| Formula | Space group | Functional | Energy of formation [eV per atom] | experimental value |
|---|---|---|---|---|
| RbPO2F2 | Pnma | r2SCAN | -2.71 | - |
| CaAg3Li4F12 | Im-3, no. 204 | r2SCAN | -2.50 | - |
| PtNi | Pmmm, no. 47 | r2SCAN | -0.07 | PtNi (P4/mmm): formation enthalpy = -19 kJ/mol, or -0.096 eV/atom (298 K, calorimetry) |
| Y2Ag3 | Fdd2 | r2SCAN | -0.23 | - |
| ordered Rb0.5Li0.5BaI3 | R3, no. 146 | r2SCAN+rVV10 | -1.78 | - |
| Rh2Ca5 | C2/m, no. 12 | r2SCAN | -0.29 | - |
| LaY6Sc2 | P-62m | r2SCAN | 0.08 | - |
| FeNi3Li3O8 | P-1, no. 2 | r2SCAN+U | -1.47 | - |
| Sc3Ga4Al2 | C2/m | r2SCAN | -0.59 | - |
| NiScAs2 | P4/nmm, no. 129 | r2SCAN | -0.84 | - |
| Ta4Mn11O21 | P-3c1, no. 165 | r2SCAN+U | -2.50 | - |
| Cs3SeO4F | I4/mcm, no. 140 | r2SCAN | -1.86 | - |
| ordered Hf0.5Ti0.5Au3 | C2/m, no. 12 | r2SCAN | -0.38 | - |
| CeAg3F8 | R-3m | r2SCAN | -2.38 | - |
| Ga2ZnSr3 | Cmmm, no. 65 | r2SCAN | -0.32 | - |
| Zn7La | Immm, no. 71 | r2SCAN | -0.27 | - |
| ordered KNa0.5Li0.5Te | Ibam, no. 72 | r2SCAN+rVV10 | -1.22 | - |
| In5MnLa | P4/mmm, no. 123 | r2SCAN | -0.37 | - |
| Mo4Mn2Zn3C3 | C2/c | r2SCAN | -0.03 | - |
| NpO2H2Cl | P21/m, no. 11 | r2SCAN | -2.16 | - |
| Hf3Ru2Pd | P4/mmm | r2SCAN | -0.76 | - |
| ScAuS2 | R3m, no. 160 | r2SCAN | -1.25 | - |
| Pd2ZrP2 | P-3m1, no. 164 | r2SCAN | -0.90 | - |
| PdLi2F4 | P21/c, no. 14 | r2SCAN | -2.39 | - |
| GdLa4Se5 | R-3m, no. 166 | r2SCAN+rVV10 | -2.23 | - |
| AgTe2S4 | C2/m, no. 12 | r2SCAN+rVV10 | 0.09 | - |
| rhodium diarsenide (RhAs2) | Pnnm, no. 58 | r2SCAN | -0.52 | - |
| C8H12N2NiO4S2 | P21, no. 4 | r2SCAN+rVV10 | -0.38 | - |
| K3NdY2Se6 | C2/m | r2SCAN+rVV10 | -2.05 | - |
| Rh2Mg2Ge3 | C2/m, no. 12 | r2SCAN | -0.46 | - |
| RhYCa2Sr | P4/mmm, no. 123 | r2SCAN | -0.26 | - |
| Au13Pt2 | P-1, no. 2 | r2SCAN | 0.01 | - |